{"formula": "RuMo3C2N2", "sg": "P-3m1, No. 164", "xc": "DFT-PBEsol", "lowest q = 0 optical phonon frequency ν_opt (minus sign if imaginary) [cm⁻¹]": 122.7}
{"formula": "CdHgSeTe", "sg": "R3m, No. 160", "xc": "SevenNet-l3i5+D3(BJ) (machine-learned potential)", "lowest q = 0 optical phonon frequency ν_opt (minus sign if imaginary) [cm⁻¹]": 17.75}
{"formula": "TaPt2", "sg": "Immm", "case": "at 3 GPa", "xc": "MACE-MPA-0 (machine-learned potential)", "lowest q = 0 optical phonon frequency ν_opt (minus sign if imaginary) [cm⁻¹]": 93.38}
{"formula": "LuSbO4", "sg": "P2/c, No. 13", "xc": "MACE-MPA-0 (machine-learned potential)", "lowest q = 0 optical phonon frequency ν_opt (minus sign if imaginary) [cm⁻¹]": 98.47}
{"formula": "ScZn2GaAl", "sg": "Imm2", "xc": "DFT-r2SCAN", "lowest q = 0 optical phonon frequency ν_opt (minus sign if imaginary) [cm⁻¹]": 99.31}
{"formula": "TaNb3C4", "sg": "Pm-3m, No. 221", "xc": "DFT-r2SCAN", "lowest q = 0 optical phonon frequency ν_opt (minus sign if imaginary) [cm⁻¹]": 168.5}
{"formula": "WTlOBr4", "sg": "C2/m", "case": "+1.6% biaxial strain in the (100) plane, other dimensions held", "xc": "rVV10", "lowest q = 0 optical phonon frequency ν_opt (minus sign if imaginary) [cm⁻¹]": -57.82}
{"formula": "In4Al2PSb5", "sg": "P3m1, No. 156", "case": "(0001) biaxial strain, ε = +3%", "xc": "DFT-r2SCAN", "lowest q = 0 optical phonon frequency ν_opt (minus sign if imaginary) [cm⁻¹]": 25.85}
{"formula": "BaSe3", "sg": "P-421m", "case": "at 0.5 GPa", "xc": "DFT-r2SCAN", "lowest q = 0 optical phonon frequency ν_opt (minus sign if imaginary) [cm⁻¹]": 59.98, "directionally averaged lattice thermal conductivity κL at 300 K [W/mK]": 1.160, "κ_lat ⊥ c at 300 K [W/mK]": 1.183, "c-axis phonon thermal conductivity κph at T = 300 K [W/mK]": 1.115, "lattice thermal conductivity (κxx + κyy + κzz)/3 at 300 K with one isotope per element [W/mK]": 1.167, "lab value": "BaSe3 (P-421m) at ambient pressure: thermal conductivity 1.07 W/(m K) (polycrystal, 295 K, total thermal conductivity of a semiconductor)"}
{"formula": "CsCu3S2", "sg": "C2/m, No. 12", "xc": "PET-OMat-S (machine-learned potential)", "lowest q = 0 optical phonon frequency ν_opt (minus sign if imaginary) [cm⁻¹]": 42.28}
{"formula": "VNb4", "sg": "C2/m, No. 12", "xc": "DFT-r2SCAN", "lowest q = 0 optical phonon frequency ν_opt (minus sign if imaginary) [cm⁻¹]": 73.94}
{"formula": "molybdenum phosphide", "sg": "P63/mmc, No. 194", "xc": "PET-OMat-S (machine-learned potential)", "lowest q = 0 optical phonon frequency ν_opt (minus sign if imaginary) [cm⁻¹]": 117.0}
{"formula": "zinc cyanamide", "sg": "I-42d, No. 122", "case": "-1.5% [110] uniaxial strain, lateral dimensions fixed", "xc": "DFT-r2SCAN", "lowest q = 0 optical phonon frequency ν_opt (minus sign if imaginary) [cm⁻¹]": 55.44, "average high-frequency dielectric constant": 3.489, "static refractive index n(0) averaged over directions": 1.868}
{"formula": "lonsdaleite-type tin", "case": "(0001) biaxial strain, ε = -1%", "xc": "MACE-MPA-0 (machine-learned potential)", "lowest q = 0 optical phonon frequency ν_opt (minus sign if imaginary) [cm⁻¹]": 34.93}
{"formula": "copper cadmium germanium selenide", "sg": "I-4, No. 82", "case": "lattice parameters set to Cu2ZnGeSe4 values", "xc": "DFT-r2SCAN", "lowest q = 0 optical phonon frequency ν_opt (minus sign if imaginary) [cm⁻¹]": 43.52}
{"formula": "LaAuZn2Ga", "sg": "I-4m2, No. 119", "xc": "SevenNet-l3i5 (machine-learned potential)", "lowest q = 0 optical phonon frequency ν_opt (minus sign if imaginary) [cm⁻¹]": 27.88}
{"formula": "AgIn2SbTe2", "sg": "I-4m2, No. 119", "xc": "DFT-PBEsol", "lowest q = 0 optical phonon frequency ν_opt (minus sign if imaginary) [cm⁻¹]": 30.06}
{"formula": "TaCoGe", "sg": "P4/nmm, No. 129", "case": "lattice parameters set to ZrCoGe values", "xc": "DFT-PBEsol", "lowest q = 0 optical phonon frequency ν_opt (minus sign if imaginary) [cm⁻¹]": 77.37}
{"formula": "WCuAl4", "sg": "P4/mmm, No. 123", "xc": "EAM (force field)", "remark": "doubtful: it relaxed to a cell whose proportions differ from the given one's by over 8%", "lowest q = 0 optical phonon frequency ν_opt (minus sign if imaginary) [cm⁻¹]": 72.32}
{"formula": "4H-elemental silver", "xc": "PET-OMAD-S (machine-learned potential)", "lowest q = 0 optical phonon frequency ν_opt (minus sign if imaginary) [cm⁻¹]": 59.03}
{"formula": "Te2O3F2", "sg": "P-1, No. 2", "case": "(001) biaxial strain, ε = +1%", "xc": "PET-MAD-S 1.6+D3(BJ) (machine-learned potential)", "lowest q = 0 optical phonon frequency ν_opt (minus sign if imaginary) [cm⁻¹]": 76.30}
{"formula": "Zr2MoAu", "sg": "P4/mmm, No. 123", "case": "+0.75% [100]/[001] shear strain", "xc": "DFT-PBEsol", "remark": "doubtful: differences from other cells or methods may come from unequal k-meshes, smearings or other settings", "lowest q = 0 optical phonon frequency ν_opt (minus sign if imaginary) [cm⁻¹]": 104.7}
{"formula": "L12 Pt3In", "sg": "Pm-3m, No. 221", "case": "(111) biaxial strain, ε = -0.8%", "xc": "PET-OMAD-S (machine-learned potential)", "lowest q = 0 optical phonon frequency ν_opt (minus sign if imaginary) [cm⁻¹]": 107.4}
{"formula": "Be4SeTe3", "sg": "P-4m2, No. 115", "case": "6 GPa", "xc": "DFT-r2SCAN", "lowest q = 0 optical phonon frequency ν_opt (minus sign if imaginary) [cm⁻¹]": 81.26, "directionally averaged lattice thermal conductivity κL at 300 K [W/mK]": 59.04, "κ_lat ⊥ c at 300 K [W/mK]": 64.35, "c-axis phonon thermal conductivity κph at T = 300 K [W/mK]": 48.42, "lattice thermal conductivity (κxx + κyy + κzz)/3 at 300 K with one isotope per element [W/mK]": 91.41}
{"formula": "RbBe2BO3F2", "sg": "R32, No. 155", "xc": "DFT-r2SCAN", "lowest q = 0 optical phonon frequency ν_opt (minus sign if imaginary) [cm⁻¹]": 75.95, "average high-frequency dielectric constant": 2.162, "static refractive index n(0) averaged over directions": 1.470, "extraordinary minus ordinary refractive index": -0.071, "lab value": "size of the birefringence 0.08 (single crystal, at 200 nm)"}
{"formula": "zinc telluride", "sg": "P42/mnm, No. 136", "xc": "Stillinger-Weber (force field)", "lowest q = 0 optical phonon frequency ν_opt (minus sign if imaginary) [cm⁻¹]": 25.93}
{"formula": "K2SrPb2Se4", "sg": "C2/m, No. 12", "xc": "SevenNet-l3i5 (machine-learned potential)", "lowest q = 0 optical phonon frequency ν_opt (minus sign if imaginary) [cm⁻¹]": 24.14}
{"formula": "FeAuBi3", "sg": "P21/m, No. 11", "xc": "DFT-PBEsol", "lowest q = 0 optical phonon frequency ν_opt (minus sign if imaginary) [cm⁻¹]": 32.96}
{"formula": "Cs3Nb2BiO9", "sg": "P-3m1", "xc": "MACE-MPA-0 (machine-learned potential)", "lowest q = 0 optical phonon frequency ν_opt (minus sign if imaginary) [cm⁻¹]": -202.0}
{"formula": "CdSnTeO6", "sg": "P312", "case": "on the lattice of CdGeTeO6", "xc": "SevenNet-l3i5 (machine-learned potential)", "lowest q = 0 optical phonon frequency ν_opt (minus sign if imaginary) [cm⁻¹]": 94.35}
{"formula": "ScSb2Se2S2Br", "sg": "C2/m, No. 12", "case": "+2% [010] uniaxial strain, lateral dimensions fixed", "xc": "HSE06+D3(BJ)", "lowest q = 0 optical phonon frequency ν_opt (minus sign if imaginary) [cm⁻¹]": 49.89}
{"formula": "POFCl2", "sg": "P21/c, No. 14", "case": "6 GPa", "xc": "MACE-MPA-0+D3(BJ) (machine-learned potential)", "lowest q = 0 optical phonon frequency ν_opt (minus sign if imaginary) [cm⁻¹]": 72.92}